rhombohedral Pb4SnS4Se (space group R-3m, No. 166) by vdW-DF-cx → volume 26.0 Å³/atom
rhombohedral InTe (space group R-3m, No. 166) by DFT-LDA → volume 34.2 Å³/atom [experiment: InTe (Fm-3m): volume 29.22 Å³/atom (diffraction)]
orthorhombic KNa2P (space group Pmmn, No. 59) by PET-OMAD-S (machine-learned potential) → volume 27.7 Å³/atom
trigonal HfFe5S6 (space group P-31m, No. 162) by PET-OMat-S (machine-learned potential) (remark: not the ground state) → volume 14.1 Å³/atom
orthorhombic CsPSO2 (space group Immm, No. 71) by DFT (PBEsol) → volume 24.9 Å³/atom [experiment: CsPSO2 (P21/c): volume 23.69 Å³/atom (diffraction)]
monoclinic HfZrPtSe6 (space group Cm, No. 8) by r2SCAN+rVV10 → volume 24.1 Å³/atom
rhombohedral Ca2Pd3Au (space group R-3m, No. 166) by AM05 → volume 18.9 Å³/atom
B1 MgSe, +4.5% biaxial strain in the (110) plane by PET-OMAD-S+D3(BJ) (machine-learned potential) → volume 20.7 Å³/atom
rhombohedral KBe2BO3F2 (space group R32, No. 155), -0.75% biaxial strain in the (10-10) plane by r2SCAN meta-GGA → volume 11.5 Å³/atom [experiment: unstrained KBe2BO3F2 (R32): volume 11.78 Å³/atom (diffraction)]
monoclinic SrIrCd2 (space group Cm, No. 8) by BEEF-vdW → volume 26.7 Å³/atom
C54 TiSi2, +2.4% uniaxial strain along [001] by r2SCAN meta-GGA → volume 14.2 Å³/atom [experiment: unstrained TiSi2 (Fddd): volume 14.14 Å³/atom (diffraction)]
tetragonal CaMg2NAs (space group P4/mmm, No. 123) by r2SCAN meta-GGA → volume 17.1 Å³/atom
cubic CaIn2O4 (space group Fd-3m, No. 227) by r2SCAN meta-GGA → volume 14.3 Å³/atom
cubic PdAlSb (space group F-43m, No. 216) by HSE06 hybrid DFT → volume 19.9 Å³/atom
LaInF6 (space group Fm-3m), +2% biaxial strain in the (001) plane by WC → volume 22.0 Å³/atom
hexagonal SrAgP (space group P63/mmc, No. 194) by DFT (PBEsol) → volume 22.5 Å³/atom [experiment: volume 23.09 Å³/atom (diffraction)]